{"formula": "C14H16O", "sg": "P-1", "xc": "r²SCAN+rVV10", "ΔH_f [eV/atom]": -0.14}
{"formula": "Sr5Au2N2", "sg": "C2/m", "xc": "r²SCAN+rVV10", "DOS at the Fermi level (SOC included) [per eV per atom]": 0.32}
{"formula": "RaMnSbF", "sg": "P4/nmm", "xc": "r2SCAN", "Curie–Weiss temperature [K]": -1540}
{"formula": "Ca2Pt4AlSn3", "sg": "P-4m2", "xc": "r2SCAN", "interband imaginary permittivity ε″ at 0.5 eV": 89, "interband imaginary permittivity ε″ at 0.75 eV": 69, "interband imaginary permittivity ε″ at 1 eV": 32, "interband imaginary permittivity ε″ at 1.25 eV": 22, "interband imaginary permittivity ε″ at 1.5 eV": 17, "interband imaginary permittivity ε″ at 2 eV": 8.6}
{"formula": "ZnMnF6", "sg": "R-3", "observed": "Curie temperature 9.5 K, Curie-Weiss temperature 6 K (LiSbF6 type)", "xc": "r²SCAN+U", "magnetic ordering (Curie) temperature [K]": 5.7, "MFA critical temperature T_c [K]": 7.4, "Curie–Weiss temperature [K]": 7.4, "energy width of the spin-wave spectrum [meV]": 1.9, "spin-wave stiffness [meV Å²]": 4.9, "exchange stiffness constant A_ex [pJ/m]": 0.06}
{"formula": "TlCrSn2Cl8", "sg": "P-1", "xc": "HSE06", "computed direct gap E_g^dir [eV]": 2.95, "computed band gap in the presence of spin-orbit coupling [eV]": 2.84}
{"formula": "Ba4Nd2Cu2O9", "sg": "P-4n2", "observed": "volume 16.60 Å³/atom (diffraction)", "xc": "r²SCAN+U", "atomic volume [Å³ per atom]": 16.3}
{"formula": "P2Se7", "sg": "P21/c", "xc": "r²SCAN+rVV10", "average Bader volume of P [Å^3]": 15.1, "average Bader volume of Se [Å^3]": 31.6}
{"formula": "CuAgGa4", "sg": "P4/mmm", "xc": "r2SCAN", "first-neighbor distance r(Cu–Ga) [Å]": 2.48, "first-neighbor distance r(Ag–Ga) [Å]": 2.68}
{"formula": "LaAgBiO", "sg": "P4/nmm", "xc": "r2SCAN", "ω_p [eV]": 4.13, "r.m.s. Fermi speed [×10⁵ m/s]": 7.53, "bulk resistivity × electron mean free path [×10⁻¹⁶ Ω m²]": 22.9, "minimum plasma frequency [eV]": 0.41, "ω_p,max [eV]": 5.05, "ρλ along the most favorable axis [×10⁻¹⁶ Ω m²]": 15.4}
{"formula": "Zr5NbRu6", "sg": "Immm", "xc": "r2SCAN", "ΔH_f [eV/atom]": -0.63}
{"formula": "Rb2PbP2O7", "sg": "C2/c", "xc": "r2SCAN", "first-neighbor distance r(P–O) [Å]": 1.51, "first-neighbor distance r(Pb–O) [Å]": 2.53, "first-neighbor distance r(Rb–O) [Å]": 2.85}
{"formula": "MoSiP3O11", "sg": "R-3c", "xc": "r²SCAN+U", "rigidity modulus [GPa]": 31.2, "Young's modulus [GPa]": 76.4, "Poisson ratio": 0.22, "density ρ [g/cm³]": 3.14, "inverse volume compressibility [GPa]": 43.7, "A^U": 0.54}
{"formula": "TlAcUO6", "sg": "P-31c", "xc": "r²SCAN shifted to the HSE06 gap", "threshold energy for direct absorption of 1 per micrometer [eV]": 3.69, "computed absorption onset energy minus bandgap [eV]": 0.15, "threshold energy for direct absorption of 10 per micrometer [eV]": 4.42, "absorption coefficient at 589 nm from direct transitions [per μm]": 0.00, "ideal solar cell efficiency for a 0.5 μm thick absorber with direct absorption only [%]": 0.5}
{"formula": "Sc6Rh5In", "sg": "Immm", "xc": "r2SCAN", "average Bader charge of Sc [e]": 1.56, "average Bader charge of Rh [e]": -1.70, "average Bader charge of In [e]": -0.85}
{"formula": "AlTi2O5", "sg": "Cmcm", "xc": "r²SCAN+U", "saturation magnetization [T]": 0.13}
{"formula": "AgP15", "sg": "P-1", "xc": "r²SCAN+rVV10", "average Bader volume of Ag [Å^3]": 22.0, "average Bader volume of P [Å^3]": 20.2}
{"formula": "Co10AlB3", "sg": "Fm-3m", "xc": "r2SCAN", "ΔH_f [eV/atom]": -0.14}
{"formula": "KNbSiO5", "sg": "C2/c", "xc": "HSE06", "computed E_g [eV]": 4.29}
{"formula": "Rb2Zn(N3)4", "sg": "Pca21", "xc": "r2SCAN", "incompressibility [GPa]": 16}
{"formula": "PbAsO2Cl", "sg": "P212121", "xc": "r2SCAN", "energy spacing of the two uppermost valence bands [eV]": 0.00}
{"formula": "SrAgZn2Ge", "sg": "Imm2", "xc": "r2SCAN", "lightness in the CIE L*a*b* color space": 77, "CIELAB a*": 2, "CIE b*": -1, "C* value in CIELAB color space": 2}
{"formula": "Ca3SnTe4", "sg": "Cmmm", "xc": "r²SCAN+rVV10", "Sn-site V_zz [×10²¹ V/m²]": -0.85, "quadrupole asymmetry parameter for tin": 0.41}
{"formula": "Cu3Bi", "sg": "Pm-3m", "xc": "r2SCAN", "atomic volume [Å³ per atom]": 15.6}